Simulation summary

| formula | space group | case | functional | result | experimental value |
|---|---|---|---|---|---|
| Cd₅S₃Se₂ | #160 | +1.5% [0001] uniaxial strain | PBEsol | atomic volume 26 A^3/atom | - |
| Zn₂SnGeO₆ | #146 | - | LDA | directional harmonic mean hole mass ⟨1/mh*⟩⁻¹ 2.250 m_0 | - |
| calcite-type VBO₃ | - | spin polarisation off | vdW-DF-C09 | density of electronic states g(E) within roughly 0.2 eV on either side of the Fermi level 1.324 states/eV per atom; energy relative to the ferromagnetically initialized configuration 725.4 meV per V atom | - |
| CdCoO₂ | #166 | +3.6% (0001) biaxial strain | PBEsol | magnetic moment per atom 0.8 Bohr magnetons per atom | - |
| Ba₂SrSeO₆ | #148 | in the Ba₂SrWO₆ lattice | PBEsol | theoretical bandgap energy 2.1 eV | - |
| 4H-SiC | #186 | - | PBE | atomic volume 10 A^3/atom | SiC (R3m): volume 10.33 Å³/atom (diffraction) |
| HfZrO₄ | #115 | +1.6% (001) biaxial strain | PBE | a 3.663 Å; unit cell dimension c 5.223 Å; D_calc 7.906 g/cc; ⟨dNN⟩ 2.087 Å; shortest bond length from Hf to its first coordination sphere 2.082 Å; longest center-to-vertex distance in the Hf coordination polyhedron 2.082 Å | - |
| Zr10AlCd6Sn | P-31m | - | AM05 | density of electronic states g(E) within roughly 0.4 eV on either side of the Fermi level 1.142 states/eV per atom | - |